Computed values

At the PET-OMat-S (machine-learned potential) level, orthorhombic Ni2TiZn [Pmmm, no. 47] shows a polycrystalline shear modulus in the Voigt-Reuss-Hill approximation of 41.92 GPa, a VRH Young's modulus of 115.0 GPa, a VRH Poisson's ratio of 0.372, a longitudinal acoustic velocity (polycrystalline average) of 5.243 km s⁻¹, a speed of sound (shear waves, polycrystal) of 2.368 km s⁻¹ and a Debye temperature from elastic constants of 339.8 K.
According to MACE-MPA-0 (machine-learned potential), rhombohedral MoW3 [R-3m, no. 166] ((0001) plane strained biaxially by +1%) has a strain-induced change in total energy of 4.976 meV atom⁻¹ and an average in-plane stress (tensile positive) of 4.916 GPa.
At the MACE-MPA-0 (machine-learned potential) level, orthorhombic As6Ca5Ga2 [Pbam, no. 55] (P = 0.5 GPa) shows a V/N of 24.2 Å^3/atom. In the lab, As6Ca5Ga2 (Pbam) at ambient pressure shows a volume of 23.90 Å³/atom (diffraction).
According to LDA, hexagonal CNa6S [P-6m2, no. 187] has an enthalpy of formation of 0.17 eV/atom.
At the PET-OMat-S (machine-learned potential) level, rhombohedral Co2NiRuSi8 [R3m, no. 160] ((10-10) plane strained biaxially by +1%) shows a strain-induced change in total energy of 1.539 meV atom⁻¹ and an average in-plane stress (tensile positive) of 1.835 GPa.
According to Stillinger-Weber (force field), monoclinic HgS2Zn [Cm, no. 8] has a polycrystalline shear modulus in the Voigt-Reuss-Hill approximation of 24.53 GPa and a VRH Young's modulus of 66.61 GPa.
At the HSE06 level, orthorhombic HfO2 [Pca21, no. 29] ((001) plane strained biaxially by -1.5%) shows a theoretical minimum direct band gap of 6.177 eV. As measured, unstrained HfO2 (monoclinic, P21/c) has a smallest direct gap of 5.61 eV (powder, 300 K, diffuse reflectance).
According to PET-OMat-S (machine-learned potential), trigonal Nb2S3Se [P-3m1, no. 164] (5% unlike-species pairs, P-3m1 ordering) (remark: doubtful: it includes the strain energy of another functional's geometry) has an energy per atom referenced to the P3m1-ordered phase with 20% unlike pairs of 1.108 meV atom⁻¹.
At the PBEsol level, tetragonal BaO6Ru2Sr [P4/mmm, no. 123] (-1.5% biaxial strain parallel to (001), zero out-of-plane strain) shows a net spin moment of 0.32 Bohr magnetons per atom.
At the HSE06@PBE level, CsKClI [R3m] (+1.12% shear strain between [1-100] and [0001]) shows a theoretical band gap of 4.71 eV.
At the PBE level, trigonal Hf4N6NbZr [P3m1, no. 156] shows an enthalpy of formation of -1.64 eV/atom.
According to PBE, Ta11V2Fe6Co7 [R-3m] has an enthalpy of formation of -0.18 eV/atom.
At the LAK level, monoclinic CN3Ta2W2 [Cm, no. 8] (remark: doubtful: it includes the strain energy of another functional's geometry) shows an enthalpy of formation of -0.28 eV/atom.
According to SevenNet-0+D3(BJ) (machine-learned potential), cubic BaO6SrZr2 [Fm-3m, no. 225] has a frequency of the lowest Γ-point optical mode (negative values denote imaginary frequencies) of -140.0 cm-1.
According to WC, tetragonal O6RuSr2Ti [P4/mbm, no. 127] has a net spin moment of 0.15 Bohr magnetons per atom.
At the MACE-MPA-0 (machine-learned potential) level, monoclinic Ge3PdPt3Si [Pm, no. 6] (remark: without LO-TO splitting) shows a highest Γ-point phonon frequency of 323 cm-1.